First-principles data

Q: What does DFT (LDA) give for MgS [R3m]?
A: The cell volume per atom is 22.4 A^3/atom.
When MgS (Fm-3m) is measured, the volume is 17.61 Å³/atom (diffraction).

Q: What does HSE06+D3(BJ) give for monoclinic N3SO2F [Cc, monoclinic] (at a pressure of 1.5 GPa)?
A: The cell volume per atom is 13.0 A^3/atom.

Q: What does MACE-MPA-0 (machine-learned potential) give for hexagonal NaZnP (sodium zinc phosphide) [P6_3/mmc, hexagonal]?
A: The cell volume per atom is 20.6 A^3/atom.

Task: estimate the HSE06+D3(BJ) result for SnTiTe4 [P2/m].
Answer: cell volume per atom 27.7 A^3/atom

Task: estimate the DFT-PBEsol result for orthorhombic Cd3HgTe4 (cadmium mercury telluride) [Pmm2, orthorhombic].
Answer: cell volume per atom 34.2 A^3/atom

Task: estimate the DFT-HSE06 result for orthorhombic intermetallic SrCaAl2 [Amm2, orthorhombic].
Answer: cell volume per atom 30.3 A^3/atom

Task: estimate the LDA+U result for trigonal Li2TeF6 [P-31m, trigonal].
Answer: cell volume per atom 11.0 A^3/atom

Task: estimate the DFT-HSE06 result for cubic intermetallic RhCd [P2_13, cubic].
Answer: cell volume per atom 16.9 A^3/atom

Task: estimate the DFT-r2SCAN result for orthorhombic InAl4P5 (indium aluminum phosphide) [Imm2, orthorhombic].
Answer: cell volume per atom 21.5 A^3/atom

Q: What does DFT-r2SCAN give for ZnAlGaSe2STe [P1]?
A: The cell volume per atom is 25.1 A^3/atom.

Q: What does r2SCAN+D3(BJ)-ATM give for Zn2SiO4-II (at a pressure of 6 GPa)?
A: The cell volume per atom is 10.8 A^3/atom.
Experimentally, Zn2SiO4 (R-3) at ambient pressure has a volume of 12.46 Å³/atom (diffraction).

Task: estimate the DFT-r2SCAN result for tetragonal MgHgZn2Se4 (magnesium mercury zinc selenide) [P-4m2, tetragonal].
Answer: cell volume per atom 25.2 A^3/atom